SevenNet-0 (machine-learned potential) gives Cd3Zn2SeTe4 in F222 a cell volume per atom of 32 Å³/atom.
r2SCAN+rVV10 gives Sn2TiS4Se2 in Cm, #8 a cell volume per atom of 23 Å³/atom.
GGA-PBEsol predicts that InGaB6N4P4 in Cm has a cell volume per atom of 12 Å³/atom.
r²SCAN gives Ni2HfSb in P6_3/mmc, #194 a cell volume per atom of 16 Å³/atom.
SevenNet-0 (machine-learned potential) gives spinel Ti2CuS4 a cell volume per atom of 18 Å³/atom. Measurements on it find a volume of 17.89 Å³/atom (293 K, diffraction).
GGA-PBE gives Li3In in I4/mmm a cell volume per atom of 19 Å³/atom.
LDA gives GeSb2Te4 in R3m, #160 a cell volume per atom of 30 Å³/atom.
PBE+D3(BJ) predicts that 2H-PbI2 has a cell volume per atom of 42 Å³/atom. Experiment gives PbI2 (P-3m1) a volume of 41.79 Å³/atom (diffraction).
GGA-PBEsol predicts that Te3Se5 in Pm-3m has a cell volume per atom of 25 Å³/atom.
GGA-PBEsol gives ordered In0.8Ga0.2Sb in R3m, #160 a cell volume per atom of 33 Å³/atom.
r²SCAN gives Al6Ga4InScN12 in P1, #1 a cell volume per atom of 11 Å³/atom.
LDA gives Zr3Te2S in R32 a cell volume per atom of 21 Å³/atom.
PET-MAD-S 1.6 (machine-learned potential) predicts that fcc Sc has a cell volume per atom of 25 Å³/atom. Measurements on it find a volume of 23.41 Å³/atom (diffraction).
GGA-PBE predicts that Cd6Te5Se in P31m, #157 has a cell volume per atom of 35 Å³/atom.
RPBE gives hexagonal antiperovskite Ba3NSb a cell volume per atom of 36 Å³/atom.
GGA-PBEsol predicts that cubic InN has a cell volume per atom of 16 Å³/atom. In the lab, InN (P63mc) shows a volume of 15.39 Å³/atom (diffraction).